DFT results

KMgH3 (space group Pm-3m) by DFT-PBE -> hole eff. mass (directional harmonic avg.) 0.697 mₑ
rock-salt LaAs (space group Fm-3m) by DFT (LDA) -> Hill shear modulus 46.45 GPa, modulus of elasticity (Hill average) 116.0 GPa, C$_{11}$ 184.4 GPa, C$_{12}$ 23.02 GPa, C$_{44}$ 31.54 GPa, Hill-averaged Poisson ratio 0.248
cubic V$_3$Si by DFT-PBEsol (remark: without LO-TO splitting) -> ω$_{max}$(Γ) 352 1/cm
cubic ScN by DFT-PBEsol -> volume per atom 11.2 A^3/atom; vs experiment: volume 10.94 Å³/atom (diffraction)
rhombohedral CaCN$_2$ (space group R$\bar{3}$m, no. 166) by HSE06@PBE -> calculated lowest direct band-gap energy E$_{dir}$ 5.638 eV
tetragonal IrO$_2$ (space group P4$_2$/mnm, no. 136), ε$_{biax}$ = -2.25% in the (100) plane by optB88-vdW -> N(E) within ~0.2 eV of E$_F$ 0.511 states/eV per atom, strain energy E$_s$ 11.22 meV per atom, average of the two in-plane principal stresses (tension taken as positive) -7.173 GPa
PtS (space group P42/mmc), -4.5% biaxial strain in the (001) plane by DFT-r2SCAN -> lattice parameter a 3.339 Å, c-axis lattice parameter 6.344 Å, crystallographic density D$_x$ 10.66 g/cm³, average nearest-neighbor distance 2.303 Å, minimum distance from S to its nearest neighbors 2.303 Å, maximum first-shell S–neighbour separation r$_{max}$ 2.303 Å; vs experiment: unstrained PtS (P42/mmc): a = 3.47, c = 6.11 Å (X-ray powder diffraction); unstrained PtS (cooperite, tetragonal, P42/mmc): density 10.04 g/cm³
rock-salt TiN (space group Fm$\bar{3}$m, no. 225), +2% [111] uniaxial strain by DFT-r2SCAN -> volume per atom 9.6 A^3/atom; vs experiment: unstrained TiN (Fm-3m): volume 9.51 Å³/atom (diffraction)
NaInO2 (space group R-3m), -2.25% uniaxial strain along [0001], other dimensions held by PBE+D3(BJ) -> conduction-band effective mass 0.28 mₑ
rock-salt BaSe (space group Fm-3m) by DFT (LDA) -> hole eff. mass (directional harmonic avg.) 0.453 mₑ
K2Te (space group Fm-3m) by PW91 (remark: doubtful) -> hole eff. mass (directional harmonic avg.) 2.541 mₑ
L12 Pt$_3$Sn (space group Pm$\bar{3}$m, no. 221), at 4 GPa by DFT-PBEsol -> electron mean free path (EMFP) at 300 K 6.832 nm
rhombohedral Y$_2$MgB$_6$ (space group R$\bar{3}$m, no. 166) by revPBE (remark: doubtful: it includes the strain energy of another functional's geometry) -> heat of formation -0.40 eV/atom
rhombohedral NaNGeO (space group R3m, no. 160) by DFT (LDA) -> C$_{11}$ 40.46 GPa, C$_{12}$ 26.30 GPa, C$_{13}$ 28.06 GPa, C$_{33}$ 116.1 GPa, C$_{44}$ -65.93 GPa
NbWC2 (space group P-6m2) by DFT-PBEsol -> N(E) within ~0.2 eV of E$_F$ 0.431 states/eV per atom
trigonal ordered Ga$_{0.5}$Al$_{0.5}$P (space group P3m1, no. 156), ε$_{biax}$ = +1% in the (0001) plane by DFT-PBEsol -> bulk modulus 80 GPa
Al (space group Fm-3m), at 9 GPa by DFT-PBE -> N(E) within ~0.2 eV of E$_F$ 0.367 states/eV per atom, avg. Fermi velocity v$_F$ 14.68 10⁵ m/s, intraband plasma frequency ω$_p$ (isotropic average) 12.36 eV, orientation-averaged ρλ product 5.056 10⁻¹⁶ Ω m²; vs experiment: Al (Fm-3m) at ambient pressure: plasma energy 15 eV, product of resistivity and mean free path 7.6 10⁻¹⁶ Ω m² (single crystal, by Fuchs' model, residual resistivity against thickness)
AlB2-type MgB$_2$ (space group P6/mmm, no. 191), +1.6% [0001] uniaxial strain by DFT-PBEsol (remark: doubtful) -> room-temperature resistivity 6.3 μΩ·cm; vs experiment: unstrained MgB2 (AlB2 type, P6/mmm): resistivity 8 μΩ cm (273 K)
cubic antiperovskite MgCNi$_3$, ε$_{biax}$ = -3.6% in the (001) plane by revPBE -> N(E) within ~0.2 eV of E$_F$ 0.856 states/eV per atom, strain energy E$_s$ 32.66 meV per atom, average of the two in-plane principal stresses (tension taken as positive) -14.35 GPa
ZrIn (space group P4/nmm) by DFT-PBEsol -> crystallographic density D$_x$ 7.640 g/cm³, average nearest-neighbor distance 2.981 Å, lattice parameter a 3.813 Å, c-axis lattice parameter 6.159 Å, average In-site bond length (14 nearest neighbors) 3.318 Å
nickeline (NiAs) (space group P63/mmc), at 2 GPa by PET-OMAD-S (machine-learned potential) -> Hill shear modulus 44.20 GPa, modulus of elasticity (Hill average) 120.8 GPa, C$_{11}$ 198.8 GPa, C$_{12}$ 135.6 GPa, C$_{13}$ 116.7 GPa, C$_{33}$ 222.1 GPa
RhO2 (space group P42/mnm), on the lattice of IrO2 by WC -> N(E) within ~0.2 eV of E$_F$ 0.633 states/eV per atom
cubic NaSbF$_6$ (space group Fm$\bar{3}$m, no. 225), +3% [111] uniaxial strain, lateral dimensions fixed by PET-OMat-S (machine-learned potential) -> strain energy E$_s$ 1.498 meV per atom, uniaxial tensile stress (negative in compression) 0.812 GPa
Ga2AlP3 (space group I-4m2), on the lattice of In2AlP3 by DFT-PBEsol -> conduction-band effective mass 0.07 mₑ